First-principles data

Q: What does GGA-PBEsol give for TaRuCo [P6$_3$/mmc] (under an applied pressure of 3 GPa) (remark: without LO-TO splitting)?
A: The highest Γ-point phonon frequency is 275 cm-1.

Task: estimate the WC result for Hf$_2$Ru$_6$B [Fm$\bar{3}$m].
Answer: calculated bandgap energy 0.00 eV

Q: What does r²SCAN give for Mg2ZnCdTe4 [I-4]?
A: The ΔE$_f$ is -0.80 eV per atom.

Task: estimate the r²SCAN result for epsilon1-copper germanide [Pmmn] (under biaxial strain of -0.75% in the (001) plane).
Answer: softest optical mode frequency at q = 0 (negative if unstable) 100.2 cm-1

Task: estimate the r²SCAN result for Nb$_3$Mo$_3$Ge$_2$Si [P$\bar{6}$2m].
Answer: V/N 15.7 A^3/atom

Task: estimate the GGA-PBEsol result for ZnSe [P63/mmc].
Answer: density of electronic states g(E) within roughly 0.2 eV on either side of the Fermi level 0.157 states/eV per atom, average band velocity magnitude at E$_F$ 3.582 10⁵ m/s, Hill shear modulus 11.94 GPa, Young's modulus (Voigt–Reuss–Hill average) 34.18 GPa, relative energy vs. the wurtzite polymorph 266.9 meV per atom and Poisson's ratio (Hill) 0.432
In experiments on ZnSe (F-43m), the shear modulus is 28.5 GPa (polycrystal), the Young's modulus is 70.3 GPa (polycrystal, CVD material) and the Poisson's ratio is 0.298 (isotropic average of measured elastic constants).

Q: What does PET-OMAD-S+D3(BJ) (machine-learned potential) give for Sc$_2$InGa$_3$N$_6$ [P$\bar{3}$m1]?
A: The V/N is 10.3 A^3/atom.

Task: estimate the PET-MAD-S 1.6 (machine-learned potential) result for TaPbP [P4/nmm].
Answer: V/N 20.3 A^3/atom

Task: estimate the PET-MAD-S 1.6+D3(BJ) (machine-learned potential) result for BaMgH$_2$O$_2$At$_2$ [Cm] (remark: doubtful: it relaxed to a cell whose proportions differ from the given one's by over 8%).
Answer: incompressibility 21 GPa

Q: What does r2SCAN+SOC give for CdInGaSe$_2$Te$_2$ [C2]?
A: The hole effective mass m$_h$* harmonically averaged over directions is 0.258 mₑ.

Q: What does SG4 give for Ta$_2$Nb [C2/m]?
A: The density of electronic states g(E) within roughly 0.4 eV on either side of the Fermi level is 1.347 states/eV per atom.

Q: What does r2SCAN+SOC give for SnSi$_4$C [Imm2] (under an applied pressure of 8 GPa)?
A: The V/N is 17.2 A^3/atom.